First-principles data

1. PbThI$_6$ in P$\bar{3}$1c: HSE06 computed minimum vertical gap between the valence and conduction bands 3.21 eV
2. KVMoO$_6$ in Pnma: r2SCAN magnetic moment 0.00 Bohr magnetons per atom
3. NiTa$_2$O$_6$ in Immm: PBE volume per atom 12.2 Å^3/atom; vs measured: NiTa2O6 (P42/mnm): volume 11.33 Å³/atom (diffraction)
4. ThScSb in I4/mmm: r2SCAN magnetic moment 0.00 Bohr magnetons per atom
5. BaCo$_4$SnO$_7$ in I$\bar{4}$: r2SCAN+U E$_{form}$ -1.73 eV per atom
6. CuW$_3$TeI$_5$ in P$\bar{1}$: r2SCAN+rVV10 E$_{form}$ -0.15 eV per atom
7. Na2AuH3 in R-3m: PBE magnetic moment 0.00 Bohr magnetons per atom
8. Li$_3$Mg$_2$ZnN$_3$ in I$\bar{4}$m2: r2SCAN mass density 3.28 g/cm³, signed distance to the hull of all other phases (positive above) 1 meV per atom, cohesive energy 3.31 eV per atom
9. Cs$_2$Zn$_3$N$_2$S in P$\bar{1}$: r2SCAN volume per atom 25.2 Å^3/atom
10. Fe$_7$Co$_4$Si$_5$ in P$\bar{4}$3m: r2SCAN mass density 7.49 g/cm³, signed distance to the hull of all other phases (positive above) 31 meV per atom, cohesive energy 4.99 eV per atom, DOS at E$_F$ 0.31 per eV per atom
11. Fe9Ir7 in Pm-3m: PBE mass density 14.48 g/cm³, signed distance to the hull of all other phases (positive above) 70 meV per atom, cohesive energy 5.99 eV per atom, DOS at E$_F$ 0.47 per eV per atom
12. LiCrSe$_2$ in P$\bar{3}$m1: r2SCAN+rVV10 computed minimum vertical gap between the valence and conduction bands 1.47 eV